First-principles data

Ba2MnHgS4 (space group P4/mmm), spins alternating (100) planes / HSE03 / calculated band gap 0.00 eV
Pt3Ta2Se8 (space group Pbam), -2% isotropic strain within the (001) plane / PBEsol / energy relative to the unstrained cell 4.053 meV/atom / mean in-plane stress, positive in tension -1.387 GPa
IrCo3GeSi3 (space group R3) / PBEsol / elastic constant C44 98.40 GPa / Poisson's ratio (Hill average) 0.316 / longitudinal speed of sound in a polycrystal 6.240 km/s / transverse speed of sound in a polycrystal 3.239 km/s / elastic Debye temperature 476.4 K
Ti2V2Si3Hf (space group Pmmm) / PET-OMat-S (machine-learned potential) / formation energy -0.39 eV per atom
LiAgF2 (space group R-3m) / PBE (remark: doubtful) / hole mass (harmonic mean over directions) 1.100 m_e
Al4PAs3 (space group R3m) / PBE+D3(BJ) / calculated band gap 1.38 eV
ZrMn4Al8 (space group I4/mmm) / MACE-MPA-0 (machine-learned potential) / lowest optical phonon at the zone centre (negative if imaginary) 87.61 cm⁻¹
As2Te3, sheet, +1.5% uniaxial strain along a shortest lattice vector / PBEsol / electron affinity 4.26 eV
In2Ga5N7 (space group I-4m2), +1.6% isotropic strain within the (001) plane / SevenNet-0+D3(BJ) (machine-learned potential) / volume 12.8 Å³ per atom
Sr2CoMnO5 (space group P4/mmm) / BLYP / calculated band gap 0.00 eV
CdSb2 (space group Pna2_1) / PBE / density 5.302 g/cm³ / mean distance to the nearest neighbour 2.839 Å / lattice constant a 11.34 Å / lattice constant b 6.288 Å / lattice constant c 6.255 Å / mean distance from the Sb site to its 2 nearest neighbours 2.844 Å
AgScNb2O7 (space group I-4m2), under an applied pressure of 2.5 GPa / SevenNet-l3i5 (machine-learned potential) / volume 14.1 Å³ per atom
MnFeAlSb (space group P21), +3% uniaxial strain along [001], other dimensions held / PBE / net magnetic moment 0.89 μB per atom
Rb2MgZnF6 (space group P4/mmm), +1.5% biaxial strain in (001), no Poisson relaxation / PBEsol (remark: doubtful) / hole mass (harmonic mean over directions) 1.206 m_e
ScGeSe2I (space group I-4m2) / PBEsol / calculated smallest direct gap 0.856 eV
NbMoO5 (space group Amm2) / PBE / density of states within about 0.2 eV of the Fermi level 0.261 states/eV per atom / spin polarisation near the Fermi level 19.28 % / largest spin moment on one atom 0.297 μB
B1 PbS, under an applied pressure of 2 GPa / r²SCAN / mean electron effective mass 0.17 electron masses [expt.: PbS (halite, Fm-3m) at ambient pressure: electron mass 0.16 m_e (density-of-states)]
In2GaAlN4 (space group I-4), +1.5% isotropic strain within the (001) plane / SevenNet-0+D3(BJ) (machine-learned potential) / energy relative to the unstrained cell 3.174 meV/atom / mean in-plane stress, positive in tension 2.557 GPa
SnSi3O8 (space group C2) / LDA / calculated smallest direct gap 3.484 eV
Zr3N4 (space group Fd-3m) / HSE06@PBE / calculated band gap 1.76 eV [expt.: Zr3N4 (cubic (c-Zr3N4), I-43d): band gap 1.6 eV]
Hf2TiC3 (space group P-3m1), -0.75% isotropic strain within the (0001) plane / PBE / density of states within about 0.2 eV of the Fermi level 0.145 states/eV per atom / energy relative to the unstrained cell 2.336 meV/atom / mean in-plane stress, positive in tension -4.051 GPa
Fe2PdNiB4 (space group Pm) / r²SCAN (remark: doubtful) / density of states within about 0.2 eV of the Fermi level 0.256 states/eV per atom
ScAlN2 (space group P3m1), [0001] axis strained uniaxially by -0.75% / SevenNet-l3i5+D3(BJ) (machine-learned potential) / volume 12.3 Å³ per atom
CdCu2 (space group I4/mmm) / PBE / calculated band gap 0.00 eV
CdSnAs2 (space group P-4m2) / MACE-MPA-0 (machine-learned potential) / bulk modulus 46 GPa
rutile TiO2 / PET-OMat-S (machine-learned potential) / shear modulus (Hill average) 110.5 GPa / Young's modulus (Hill average) 282.0 GPa / elastic constant C11 262.3 GPa / elastic constant C12 168.8 GPa / elastic constant C13 151.1 GPa / elastic constant C33 466.6 GPa [expt.: shear modulus 111.5 GPa (polycrystal, 298 K, density 4250 kg/m3, read from graph), Young's modulus 283 GPa (rutile, ceramic), C11 266 GPa (rutile, single crystal), C12 175 GPa (single crystal, 300 K), C13 146.6 GPa (rutile, single crystal), C33 484 GPa (single crystal, 300 K)]
rock-salt LaAs (space group Fm-3m), +1% uniaxial strain along [111] / rSCAN / volume 29.9 Å³ per atom [expt.: unstrained LaAs (Fm-3m): volume 28.72 Å³/atom (diffraction)]
CoNiSi4 (space group C2/m), -0.8% isotropic strain within the (001) plane / PBEsol / longest distance from Ni to its first shell of neighbours 2.340 Å / strain normal to the (001) plane 0.853 %
C40 CrSi2, -0.75% isotropic strain within the (0001) plane / SevenNet-0 (machine-learned potential) / energy relative to the unstrained cell 1.161 meV/atom / mean in-plane stress, positive in tension -2.128 GPa
quartz-type GeO2 / SevenNet-0 (machine-learned potential) / volume 14.3 Å³ per atom [expt.: volume 13.54 Å³/atom (298 K, diffraction)]
La2O3 (space group P-3m1) / PET-MAD-S 1.6 (machine-learned potential) / volume 16.3 Å³ per atom [expt.: La2O3 (Ia-3): volume 18.62 Å³/atom (diffraction)]
Rb2PbCl6 (space group Fm-3m) / PBEsol / lowest optical phonon at the zone centre (negative if imaginary) -25.21 cm⁻¹